Q: What does TASK give for LiSb3O8 in P21/c (remark: doubtful)?
A: The hole effective mass m_h* harmonically averaged over directions is 6.330 mₑ.

Experimentally, Sb2Se2Te (R3m) has a volume of 28.79 Å³/atom (diffraction).
Task: estimate the rev-vdW-DF2 result for Sb2Se2Te in #160.
Answer: average volume per atom 28.8 Å³/atom

Q: What does DFT (PBEsol) give for Co3Ni in #187?
A: The lattice parameter a is 2.454 angstrom, the lattice parameter c is 7.946 angstrom, the density is 9.436 g/cm^3 and the average nearest-neighbour interatomic distance is 2.435 angstrom.

Q: What does rev-vdW-DF2 give for H2Ca2O3 in #164 (uniaxial [11-20] strain of +1.6%)?
A: The calculated band gap is 3.74 eV.

Q: What does HSEsol give for SrTaH7 in #11?
A: The calculated band gap is 2.42 eV.

Task: estimate the SevenNet-0 (machine-learned potential) result for Cd3S2Te in #186.
Answer: average volume per atom 29.4 Å³/atom

Q: What does PBEsol+D3(BJ) give for ordered Mg0.5Zn0.5O in #166 (remark: doubtful: it includes the strain energy of another functional's geometry)?
A: The E_f is -2.14 eV atom⁻¹.

Q: What does hybrid DFT (HSE06) give for U2CoC2 in #139?
A: The average DOS within approximately ±0.2 eV of the Fermi level is 0.700 states/eV per atom, the polycrystalline shear modulus in the Voigt-Reuss-Hill approximation is 35.39 GPa, the E_VRH is 100.4 GPa, the single-crystal elastic constant C11 is 286.7 GPa, the single-crystal elastic constant C12 is 228.8 GPa and the single-crystal elastic constant C13 is 124.3 GPa.

Q: What does DFT (r2SCAN) give for HfFe2Al in Fm-3m (remark: doubtful: the run may have ended in a false, metastable or unconverged electronic or spin state)?
A: The average DOS within approximately ±0.2 eV of the Fermi level is 1.173 states/eV per atom, the average Fermi velocity is 2.356 10⁵ m/s, the degree of spin polarisation around E_F is -54.48 % and the largest single-site spin moment (m_max) is 2.451 μB.

Task: estimate the B3PW91 result for CoFCl in #11 (moments aligned in the same direction).
Answer: largest single-site spin moment (m_max) 2.681 μB

Task: estimate the PET-OMat-S (machine-learned potential) result for Nd3FeSn in Pm-3m.
Answer: average volume per atom 28.3 Å³/atom

Task: estimate the DFT (PBEsol) result for AlCoF6 in #148 (remark: doubtful: the average over energy may be far from the value at the Fermi level itself, and can even change the other way).
Answer: average DOS within approximately ±0.2 eV of the Fermi level 0.786 states/eV per atom